Calculated properties

At the r2SCAN meta-GGA level, Mg2V3O8 (P63mc) shows a max. atomic spin moment ms of 0.838 μB.
According to OFR2, Cu3V2O8 (P-1) has a max. atomic spin moment ms of 0.608 μB.
At the rVV10 level, RuNO2F6 (Cmmm) shows a max. atomic spin moment ms of 1.766 μB.
According to BEEF-vdW, MoWF10 (P-1) has a max. atomic spin moment ms of 1.159 μB.
Experimentally, unstrained NiMoO4 (C2/m) has an ordered moment of 1.62 μB (for Ni, 1.5 K, neutron powder diffraction). According to r2SCAN meta-GGA, wolframite-type NiMoO4 (P2/c) (+1% biaxial strain in the (010) plane) (remark: not the ground state) has a max. atomic spin moment ms of 1.654 μB, an E(ε) − E(0) of 1.871 meV per atom and an average in-plane stress (tensile positive) of 2.823 GPa.
At the r2SCAN meta-GGA level, Ba3NiO4 (R-3c) (+1.2% uniaxial strain along [11-20]) shows a max. atomic spin moment ms of 1.374 μB, an E(ε) − E(0) of 0.841 meV per atom and a uniaxial stress (tension positive) of 1.196 GPa.
At the LAK level, Ba2LaFeO6 (Fm-3m) (remark: not the ground state) shows a max. atomic spin moment ms of 2.849 μB.
At the r2SCAN meta-GGA level, LaMnSbO6 (P312) (-1% biaxial strain in the (10-10) plane) shows a max. atomic spin moment ms of 2.638 μB, an E(ε) − E(0) of 1.940 meV per atom and an average in-plane stress (tensile positive) of -2.365 GPa.
According to LAK, AgCu2GaO4 (I-42m) has a max. atomic spin moment ms of 0.684 μB.
According to PBEsol+SOC, OsHBr6 (C2/m) (at 2 GPa) has a max. atomic spin moment ms of 0.999 μB and a maximum magnitude of the site-projected orbital moment of 0.012 μB.
At the optB86b-vdW+U level, Ni2PdO4 (Cmmm) (remark: not the ground state) shows a max. atomic spin moment ms of 1.826 μB.
At the r2SCAN meta-GGA level, NiGeO3 (R3c) (on the lattice of NiSnO3) shows a max. atomic spin moment ms of 1.698 μB.
According to r2SCAN meta-GGA, La2CrMoO8 (C2) (+3% uniaxial strain along [001], other dimensions held) has a max. atomic spin moment ms of 1.624 μB.
At the PBEsol+SOC level, NiSnO3 (R-3) (-2.25% uniaxial strain along [11-20]) shows a max. atomic spin moment ms of 1.557 μB and a maximum magnitude of the site-projected orbital moment of 0.153 μB.
According to HSE06 hybrid DFT, Mo2OF8 (C2/m) has a max. atomic spin moment ms of 0.624 μB.
According to optB86b-vdW, β-TiBr3 (P63/mcm) has a max. atomic spin moment ms of 0.189 μB.
According to HSE06 hybrid DFT, Mn5S2Te3 (R3m) (on the lattice of Zn5S2Te3) has a max. atomic spin moment ms of 4.580 μB.
At the HSE06+D3(BJ) level, FeAs2O (Pmc21) (-3.6% uniaxial strain along [100]) shows a max. atomic spin moment ms of 3.500 μB.
At the DFT (PBEsol) level, Sr2CoZnO2Se2 (P3m1) (-1.5% uniaxial strain along [11-20]) (remark: not the ground state; doubtful: the k-mesh, or the interpolation on it, may be too coarse) shows a max. atomic spin moment ms of 2.107 μB.
When unstrained Ni2SiO4 (Pnma) is measured, the ordered moment is 2.03 μB (for Ni, 2 K, neutron powder diffraction). At the DFT (PBEsol) level, Ni2SiO4 (Fd-3m) (+0.8% biaxial strain in the (110) plane) shows a max. atomic spin moment ms of 1.579 μB, an E(ε) − E(0) of 1.264 meV per atom and an average in-plane stress (tensile positive) of 2.737 GPa.
At the sX-LDA level, Ba2ErPO6 (Fm-3m) shows a max. atomic spin moment ms of 2.916 μB.
According to HISS, SrMn2Sb2 (P-3m1) (+1% biaxial strain in the (0001) plane) (remark: not the ground state; doubtful: it relaxed to a cell whose proportions differ from the given one's by over 8%) has a max. atomic spin moment ms of 4.757 μB, an E(ε) − E(0) of 1.903 meV per atom and an average in-plane stress (tensile positive) of 0.990 GPa.
At the r²SCANh level, Fr2MoOI5 (I4mm) (-4.5% uniaxial strain along [110]) (remark: not the ground state) shows a max. atomic spin moment ms of 0.473 μB, an E(ε) − E(0) of 2.542 meV per atom and a uniaxial stress (tension positive) of -0.390 GPa.
At the PBEsol+U level, RbCeS2 (R-3m) shows a max. atomic spin moment ms of 0.989 μB.
At the r2SCAN meta-GGA level, BaSr2CoSi2O8 (P-3m1) shows a max. atomic spin moment ms of 2.673 μB.
According to MGGAC, Fr2MnI6 (Fm-3m) has a max. atomic spin moment ms of 3.740 μB.
According to LDA+U, Cd2MnI5Cl (Cm) (-1.5% uniaxial strain along [100]) has a max. atomic spin moment ms of 4.546 μB.
According to HISS, Mg2Sc2MoWO8 (C2/m) (remark: not the ground state; doubtful: a reported test of magnetic order or of stability may not show what is said of it) has a max. atomic spin moment ms of 1.865 μB.
At the vdW-DF-cx level, Ti3WAu2 (P4/mmm) (remark: doubtful) shows a max. atomic spin moment ms of 0.794 μB.
At the DFT (PBEsol) level, CuAgCoBr4 (I-4) (-1.5% uniaxial strain along [110]) shows a max. atomic spin moment ms of 2.280 μB, an E(ε) − E(0) of 0.316 meV per atom and a uniaxial stress (tension positive) of -0.254 GPa.
At the PBEsol+SOC level, CrGaNbVO8 (Cm) shows a max. atomic spin moment ms of 2.725 μB and a maximum magnitude of the site-projected orbital moment of 0.038 μB.
According to r2SCAN meta-GGA, GdAsO4 (I41/amd) (+2.25% shear strain between [110] and [001]) has a max. atomic spin moment ms of 6.935 μB, an E(ε) − E(0) of 1.251 meV per atom and a τ of 1.313 GPa.